Sc$_3$CuAl$_3$Ge$_2$ in P$\bar{6}$2m by PET-OMAD-S (machine-learned potential) → wavenumber of the lowest-lying optical phonon at the Brillouin zone centre (negative if imaginary) 125.7 cm^-1
CsCl-type RhMg in Pm-3m by DFT (PBEsol) → bulk modulus B$_0$ 130 GPa
Cd$_2$Sn$_2$P$_3$Sb in C2 by r²SCAN+rVV10 → formation energy per atom -0.11 eV per atom
AlSeF in C2/m by r²SCAN+D3(BJ) (remark: doubtful) → wavenumber of the lowest-lying optical phonon at the Brillouin zone centre (negative if imaginary) -62.39 cm^-1
Nb$_5$Mo in P4/mmm by PET-OMat-S (machine-learned potential) (remark: without LO-TO splitting) → ω$_{max}$(Γ) 234 cm^-1
Fr$_2$CuAgO$_4$ in Amm2, +1% uniaxial deformation along [100] by hybrid DFT (HSE06) → average volume per atom 24.7 Å³/atom
Cd$_3$HgSb$_4$P$_4$ in R3m by rSCAN (remark: doubtful: it includes the strain energy of another functional's geometry) → formation energy per atom 0.17 eV per atom
rutile stannic oxide, +3.6% (110) biaxial strain, out-of-plane dimension fixed by rigid-ion Morse (force field) → elastic strain energy 48.21 meV/atom, mean biaxial stress (tension positive) 16.32 GPa
Sc3AlN4 in R-3m, +1% biaxial strain in the (0001) plane by hybrid DFT (HSE06) → calculated energy band gap 1.22 eV
NiAsTe in Pmn2$_1$ by DFT (r2SCAN) → wavenumber of the lowest-lying optical phonon at the Brillouin zone centre (negative if imaginary) 93.25 cm^-1
lithium antimonide (Li$_3$Sb) in Fm$\bar{3}$m, +1.2% shear deformation between [110] and [001] by SevenNet-0 (machine-learned potential) (remark: without LO-TO splitting) → ω$_{max}$(Γ) 298 cm^-1
KO$_4$Cl in I$\bar{4}$2m by hybrid DFT (HSE06) → formation energy per atom -0.69 eV per atom [experimental value: KO4Cl (Pnma): formation enthalpy = -432.75 kJ/mol (298 K)]
Sb$_2$S$_2$Se in R$\bar{3}$m, -2.25% (0001) biaxial strain, out-of-plane dimension fixed by r²SCAN+rVV10 → mean biaxial stress (tension positive) -3.150 GPa
L12 Ni$_3$Sn by r²SCAN+rVV10 → average volume per atom 12.4 Å³/atom [experimental value: volume = 13.03 Å³/atom (diffraction)]
polar orthorhombic zirconium oxide, under biaxial strain of +1% in the (010) plane by HSE06+BSE → n(589 nm) with excitonic effects 2.343 [experimental value: unstrained ZrO2 (cubic, Fm-3m): refractive index = 2.1503 (at 643.847 nm, 298 K, yttria-stabilised cubic zirconia)]
Sc3Li2Zn in P4/mmm by DFT (PBEsol) → average DOS within approximately ±0.2 eV of the Fermi level 1.269 states/eV per atom, shear modulus (VRH average) 24.73 GPa, VRH-averaged elastic modulus E 62.98 GPa, C$_{11}$ 70.29 GPa, C$_{12}$ 41.97 GPa, C$_{13}$ 35.45 GPa
AgAu$_5$Cd$_2$ in I4/mmm, fixed AgAu$_5$In$_2$ cell by DFT (r2SCAN) → average nearest-neighbor distance 2.921 Å, mean bond length between the Cd site and its 12 nearest neighbours 2.970 Å
SnWS4 in P-6m2 by vdW-DF-cx → average volume per atom 20.0 Å³/atom
Hg2SSe in I-42d by DFT (PBEsol) → C$_{44}$ 23.27 GPa, Poisson's ratio ν$_H$ in the Hill approximation 0.376, speed of sound (longitudinal, polycrystalline) 3.103 km s⁻¹, transverse wave speed c$_T$ in a polycrystalline solid 1.382 km s⁻¹, θ$_D$^el 154.7 K
InAl$_2$BAs$_4$ in P3m1 by HISS → calculated energy band gap 0.33 eV
SnVS$_4$ in P2/m by r²SCAN+D3(BJ) → formation energy per atom -0.75 eV per atom
ruthenium aluminide (RuAl) in I4$_1$/amd by DFT (LDA) → calculated energy band gap 0.00 eV [experimental value: RuAl (Pm-3m): band gap = 0 eV (metallic, no gap)]
HfNi$_4$Ga in Cmmm by SevenNet-0 (machine-learned potential) → formation energy per atom -0.41 eV per atom
RbScF2Cl2 in P4/mmm by hybrid DFT (HSE06) → calculated energy band gap 6.12 eV
BiScS$_3$ in P2$_1$/m by DFT (PBEsol) (remark: doubtful) → electron effective mass 0.99 m_0
BaSrAl2Ga2O8 in P-3, -0.5% biaxial strain in the (0001) plane by DFT (r2SCAN) → elastic strain energy 0.514 meV/atom, mean biaxial stress (tension positive) -1.186 GPa
Sc$_5$Al$_3$N$_8$ in P4mm by DD-RSH-CAM → calculated energy band gap 1.60 eV
CoAl$_2$ in Fm$\bar{3}$m by DFT (PBEsol) → C$_{44}$ 48.75 GPa, Poisson's ratio ν$_H$ in the Hill approximation 0.316, speed of sound (longitudinal, polycrystalline) 6.770 km s⁻¹, transverse wave speed c$_T$ in a polycrystalline solid 3.514 km s⁻¹, θ$_D$^el 478.3 K
Na$_4$Ta$_3$NbO$_{12}$ in Im$\bar{3}$m by DFT (r2SCAN) (remark: doubtful) → electron effective mass 0.43 m_0
Mg$_3$Al in Fmmm by DFT (r2SCAN) → average volume per atom 20.7 Å³/atom
CdHg$_2$Zn$_2$S$_5$ in I$\bar{4}$m2 by DFT (r2SCAN) → electron effective mass 0.12 m_0
Mg$_6$NbV$_2$Pb$_3$ in C2/m, fixed Mg$_6$Ti$_2$NbPb$_3$ cell by optB86b-vdW → magnetic moment per atom 0.38 Bohr magnetons per atom